LuSbN2F2 [No. 115] | DFT-PBE | heat of formation -1.58 eV atom⁻¹
Cr4CaS8 [No. 166], non-spin-polarized | DFT-PBEsol | volume 18.0 Å³/atom
GeSi2O6 [No. 21] | HSE06@PBE | calculated lowest direct bandgap 6.622 eV
Cd2Sb2O7 [Fd-3m] | MACE-MPA-0 (machine-learned potential) | heat of formation -1.51 eV atom⁻¹
MnCsGeO4 [No. 33] | PBE+U | volume 17.7 Å³/atom
Nb2Zr2HfN5 [No. 160], -0.5% axial strain in the [0001] direction | MACE-MPA-0 (machine-learned potential) | volume 11.6 Å³/atom
PbGaCr6 [No. 200] | DFT-PBEsol | volume 12.9 Å³/atom
Zr2InC MAX phase [P63/mmc], +3% biaxial strain in the (0001) plane, other dimensions held | DFT (LDA) | N(E) within ~0.2 eV of E_F 0.297 states/eV per atom | E_strained − E_unstrained 32.06 meV per atom | mean in-plane stress (negative in compression) 9.141 GPa
TiWO5 [Pmn21], on the lattice of HfWO5 | DFT (LDA) | ⟨d_NN⟩ 1.826 Å | average distance from the Ti site to its 5 nearest neighbors 1.996 Å
Zn2Ag2LaNa [No. 8] | DFT-PBEsol | unit cell dimension a 10.40 Å | lattice parameter b 4.663 Å | unit-cell edge length c 7.243 Å | density ρ 6.611 g/cm3 | ⟨d_NN⟩ 2.768 Å | interaxial angle β in the conventional cell 133.4 deg
CaBa2B2O6 [No. 12], -1% (001) biaxial strain | PBE+D4 | calculated energy gap 4.21 eV
Na2Tl [No. 191] | PET-OMAD-S (machine-learned potential) | lowest Γ-point phonon frequency excluding acoustic modes (imaginary reported as negative) -45.83 cm^-1
Mn2La2O3Se2 [No. 139], non-spin-polarized | DFT-PBE | unit cell dimension a 3.983 Å | unit-cell edge length c 18.06 Å | density ρ 6.880 g/cm3 | ⟨d_NN⟩ 2.281 Å; vs experiment: Mn2La2O3Se2 (I4/mmm): a = 4.139 Å (powder, 295 K, combined X-ray and neutron Rietveld refinement)
Sn4Cu [No. 68], +3% (010) biaxial strain | MACE-MPA-0 (machine-learned potential) | E_strained − E_unstrained 8.911 meV per atom | mean in-plane stress (negative in compression) 1.765 GPa
ReMo3S8 [No. 187] | DFT (LDA) | N(E) within ~0.4 eV of E_F 0.253 states/eV per atom
InBNSb [No. 160] | DFT-r2SCAN (remark: doubtful: it includes the strain energy of another functional's geometry) | heat of formation 0.03 eV atom⁻¹